[DFT-PBE] TiVCSn (P3m1), at 12 GPa: volume = 15.7 Å³/atom
[r2SCAN+rVV10] 1T-NiTe2 (P-3m1): volume = 22.6 Å³/atom; vs experimental value: volume = 22.94 Å³/atom (diffraction)
[DFT-r2SCAN] CuS (P42/mmc), +3% uniaxial strain along [110]: volume = 17.8 Å³/atom; vs experimental value: unstrained CuS (P63/mmc): volume = 17.04 Å³/atom (diffraction)
[MACE-MPA-0 (machine-learned potential)] ZrNb5 (P2/m), +1.5% uniaxial strain along [010]: volume = 19.0 Å³/atom
[LAK] SbTe (Fm-3m): volume = 33.2 Å³/atom
[AM05] L12 Ni3Au: volume = 12.0 Å³/atom
[r2SCAN+rVV10] rock-salt ZrC (Fm-3m): volume = 13.0 Å³/atom; vs experimental value: volume = 12.98 Å³/atom (298 K, diffraction)
[PET-MAD-S 1.6 (machine-learned potential)] InGaPAs (P-4m2): volume = 24.2 Å³/atom
[DFT-PBEsol] W2Ti2Si3Ge (Pmm2), -2% biaxial strain in the (010) plane: volume = 14.2 Å³/atom
[DFT-PBEsol] Mo3CrN4 (C2/m): volume = 9.4 Å³/atom
[PET-OMat-S (machine-learned potential)] In5Bi3 (I4/mcm), at 4 GPa: volume = 27.5 Å³/atom
[DFT-PBEsol] CuAl3 (I4/mmm): volume = 14.8 Å³/atom